Compound	Space group	System	Method	V/N [Å³ per atom]	measured
ilmenite-type magnesium metasilicate	-	-2% strain applied along the [0001] axis	r²SCAN+rVV10	8.6	unstrained MgSiO3 (R-3): volume = 8.75 Å³/atom (diffraction)
O5 Sb1 Ta1	I4mm, tetragonal	-	DFT (PBE)	19.0	-